Experimentally, ScNiSb (F-43m) has a band gap of 0.38 eV (Arrhenius fit of resistivity). We ran LDA on half-Heusler ScNiSb [F-43m] and found that its calculated band gap is 0.28 eV.
When tetragonal PbGeSi14 [P-42m] (+0.8% [001] uniaxial strain) is calculated with GFN1-xTB (tight binding), the calculated band gap is 0.00 eV.
When Mg3CdZn4S8 [Pm] is calculated with HSE06@PBE, the calculated band gap is 3.23 eV.
Experimentally, SnTe (Fm-3m) has a band gap of 0.18 eV (rock salt). We ran HSE06 on rock-salt SnTe (remark: doubtful: the cell's symmetry or starting geometry may have kept it from a lower structure) and found that its calculated band gap is 0.38 eV.
When NbFeO4 (phase not stated) is measured, the band gap is 2.05 eV (indirect, photoelectrolysis quantum efficiency). We ran PBE on orthorhombic NbFeO4 [F222] and found that its calculated band gap is 0.81 eV.
When monoclinic NiHf3Si4 [Pm] (biaxially strained by +1.5% in the (010) plane) is calculated with PBEsol, the calculated band gap is 0.00 eV.
We ran r2SCAN on trigonal Mo3LiS6 [P-3m1] (P = 4.5 GPa) and found that its calculated band gap is 0.00 eV.
We ran vdW-DF-C09 on monoclinic Al2Cu2S3Se [C2] and found that its calculated band gap is 1.76 eV.